Zr₄PdZn in #97
functional: r²SCAN
unscreened plasma energy of free electrons: 3.13 eV
least unscreened plasma energy over polarisations: 2.83 eV
lowest plasmon: 15.74 eV
plasmonic quality −ε1/ε2 at 633 nm: 0.43
sunlight absorbed by an opaque piece: 35 %
daylight through a 10 nm film: 26 %

BiAuO₃ in #62
functional: r²SCAN+rVV10 shifted to the HSE06 gap
refractive index at 589 nm (along a): 2.50
refractive index at 589 nm (along b): 2.94
refractive index at 589 nm (along c): 3.03

LaMg₁₆Al₁₂ in #217
functional: r²SCAN
reflectance (450 nm): 80 %
reflectance (550 nm): 79 %
reflectance (633 nm): 80 %
reflectance (650 nm): 80 %

HoTmAg₂Te₄ in #35
functional: r²SCAN+rVV10
formation energy: -1.1 eV/atom

NbCuZnGa in Pmmm
functional: r²SCAN
nearest neighbours (Cu–Zn): 2.70 Å
nearest neighbours (Nb–Ga): 2.70 Å

MoHC₂O₃Cl₆ in #2
functional: r²SCAN+U+rVV10
volume: 19 Å³/atom
experiment: volume = 19.58 Å³/atom (100 K, diffraction)

Ba₆N₃HBr₂ in #164
functional: r²SCAN
r2SCAN gap without the coupling: 1.29 eV

Rb₄NaMg₃F₁₂ in #229
functional: r²SCAN
states at the Fermi level: 0.66 per eV per atom

LiTlO₂ in #141
functional: r²SCAN
electron density of states mass: 0.33 m_e
effective density of conduction states at 300 K: 4.8e+18 per cm³
distance to the next conduction band: 2.13 eV
hole mass: 0.85 m_e
hole density of states mass: 4.2 m_e
effective density of valence states at 300 K: 2.2e+20 per cm³

Ag2Sc2ZrS6 in P-31m
functional: r²SCAN
quadrupole coupling size (S): 5.46 MHz
highest NQR line (S): 2.77 MHz

C4H6N2O4S in P-1
functional: r²SCAN+rVV10
electron mass (at 2° from a): 1.2 m_e
electron mass (at 4° from the normal to the ac plane): 7.8 m_e

Ca₃Ni₇Zn₂ in #166
functional: r²SCAN
field gradient Vzz (Zn): -7.49 ×10²¹ V/m²
field gradient's asymmetry (Zn): 0.00
quadrupole coupling size (Zn): 22.1 MHz
highest NQR line (Zn): 6.63 MHz